According to r²SCAN, Pt6In2Sn2B in R-3m has a formation energy of -0.42 eV atom⁻¹. According to RPBE, the (0001) surface of Fe15Ge13 in R-3m has an energy of nitrogen adsorption with the revised Perdew–Burke–Ernzerhof (RPBE) functional of 0.25 eV, an energy of oxygen adsorption with the revised Perdew–Burke–Ernzerhof (RPBE) functional of 0.28 eV and a nitrogen adsorption energy minus oxygen adsorption energy calculated with the RPBE functional of -0.03 eV. In the lab, Cs2Sn2O3 (orthorhombic, Pnma) shows a density of 4.84 g/cm³. According to r2SCAN+rVV10, Cs2Sn2O3 in Pmmn has a calculated density of 5.15 g/cm³ and an atomization energy per atom of 4.06 eV atom⁻¹. At the HSE06 level, Mo2SCl2 in Cmcm shows a computed electronic band gap of 1.86 eV. As measured, Mg2Ga (P-62c) has a volume of 20.15 Å³/atom (diffraction). According to r²SCAN, Mg2Ga in I4/mmm has an average volume per atom of 20.1 Å3/atom. At the the study of a defect (r2SCAN, against HSE06's band edges, with one trapped carrier's self-interaction removed) level, K on Ba's site in BaHgO2 in R-3m shows a formation energy of the defect with the Fermi level at mid-gap, under growth conditions that favour it of 0.56 eV. According to r²SCAN, Y5Ni2Tl in I4/mcm has an average volume per atom of 24.8 Å3/atom. At the r²SCAN level, the (100) surface of BaNiP in Cmce (no spin) shows a specific surface energy of 0.57 J m-2. According to r2SCAN+rVV10, ThGeI6 in P-31c has a calculated density of 5.22 g/cm³, a formation energy ΔEcp relative to the most competing phases of 5 meV/atom and an atomization energy per atom of 3.38 eV atom⁻¹. According to VASP (PBEsol), ZnTe–11% ZnSe solid solution with 10^17.87 cm⁻³ P doping, grown at 1000 °C (anion share 0.27) has a log10 of the hole concentration in cm⁻³ of 18.37, an acceptor ionisation energy of 0.0515 eV, a log₁₀ solid solubility (cm⁻³) of 20.22 and a supersaturation in energy terms of -1.01 eV. According to r²SCAN, FePt7O16 in P-1 has an average volume per atom of 10.7 Å3/atom. According to QSGW, aluminum arsenate in R32 has a lowest direct quasiparticle bandgap at the QSGW level of 8.97 eV. At the r2SCAN+rVV10 level, the (30-31) facet of WC-type molybdenum mononitride in P-6m2 shows a specific surface energy of 2.23 J m-2. According to r²SCAN, MnCu5Be2 in I4/mmm has a calculated density of 7.42 g/cm³, an atomization energy per atom of 3.85 eV atom⁻¹ and an electronic DOS g(EF) of 0.262 per eV per atom. At the r²SCAN level, the (310) facet of Cr3Si-type Mo3Be shows a specific surface energy of 3.01 J m-2. At the DFT code (PBEsol) level, Si: the Si(001) surface with 1 As, 1 Si and 2 H added, structure 846a25 shows an energy relative to the initial configuration of -0.23 eV. At the PBE level, CsPt in Pm-3m shows an average volume per atom of 33.4 Å3/atom. At the PBE level, KTa2Se4 in P-6m2 shows a net magnetic moment μ of 0.00 μ_B/atom. Experiment gives Co2P (Pnma) a volume of 10.92 Å³/atom (diffraction). At the r²SCAN level, dicobalt phosphide in Pnma shows an average volume per atom of 10.6 Å3/atom. At the HSE06 defect energies in mass action level, a solid solution of 10 mol% WSe2 in WS2, Nb-doped at a level of 10^20.56 cm⁻³, grown under hydrogen (10^−4 bar, 1100 °C, anion share 0.77) and thermally annealed at 550 °C (remark: hydrogen from H2 or its compound with the anion, whichever gives it the lower chemical potential) shows a log10 of the hole concentration in cm⁻³ of 20.56 and a supersaturation in energy terms of -0.0845 eV. According to PET-MAD corrected by r2SCAN, by classical dynamics, Ba2CaH6 in P-62m (element: H, temperature: 600, vacancies: 2) (remark: the mean slope of a curved Arrhenius plot) has an activation energy for H diffusion with 2% H vacancies from MD with a DFT-corrected potential of 0.44 eV. According to rev-vdW-DF2, ordered Sn0.5Ge0.5S in Cmc2_1 has a calculated density of 4.52 g/cm³ and a formation energy ΔEcp relative to the most competing phases of 36 meV/atom. At the DFT code (r2SCAN) level, a crystal of GaAs with beryllium doping of 10^18.3 per cm³, thermally annealed at 575 °C following 575 °C growth at anion share 0.5 under hydrogen at 10^−0.5 bar (remark: an upper limit) shows a log10(compensating charge concentration [cm^-3]) of 12. At the VASP (PBEsol with hybrid band edges) level, sodium-doped Cu2O with a dopant concentration of 10^18 cm⁻³, grown at 880 °C and anion share 0.5 shows an acceptor ionisation energy of 0.145 eV and a log10(compensating charge concentration [cm^-3]) of 19.06. According to VASP (PBEsol with hybrid band edges), beryllium-doped AlAs with a dopant concentration of 10^19.3 cm⁻³, grown at 900 °C and anion share 1 has a log10 of the hole concentration in cm⁻³ of 18.14, a log₁₀ solid solubility (cm⁻³) of 19.13 and a supersaturation in energy terms of 0.0623 eV. According to PBE barriers and bonds in kinetic Monte Carlo, Pd on Rh(100), at 425 K and 0.5 ML/s has a log₁₀(N_isl/cm⁻²) of 12.73 and an uncovered seed fraction at 1 ML of 16.7 %. According to r²SCAN, Ni3Si in Pm-3m has a net magnetic moment μ of 0.00 μ_B/atom. At the r²SCAN level, Co2Ni3Zn4 in P2/m shows a maximum local magnetic moment of 2.04 Bohr magnetons, a Js of 0.00 T, an absolute DOS spin polarization at EF of 0.0 % and an energy advantage of parallel spin alignment over the best alternative arrangement of -7 meV per magnetic atom. At the DFT code (PBEsol) level, Al2O3: α-Al2O3 with 1 C and 1 N added, and 1 Al and 2 O removed, structure f437fa shows an energy relative to the initial configuration of -0.46 eV. At the r²SCAN level, liberite (lithium beryllium silicate) shows a formation energy of -2.83 eV atom⁻¹. According to LDA, SrCaZnF6 in Cmc2_1 has a calculated density of 4.40 g/cm³. At the r²SCAN level, TiNbPt6 in P-6m2 (no spin) shows an average volume per atom of 15.4 Å3/atom.